Computed values

According to r2SCAN, CoGeTe (Pbca) has a lattice parameter along the a axis of 6.169 Å, a lattice constant b of 6.210 Å and a c-axis lattice parameter of 11.12 Å. As measured, it has a = 6.193, b = 6.233, c = 11.129 Å (cell quoted from ICSD 419780, on the paper's own axes).
At the r2SCAN+rVV10 level, the (10-10) hexagonal Nb2Co3Sn surface (P63/mmc, no. 194) (d_slab = 8.6 Å) shows an E_vac − E_F of 4.32 eV.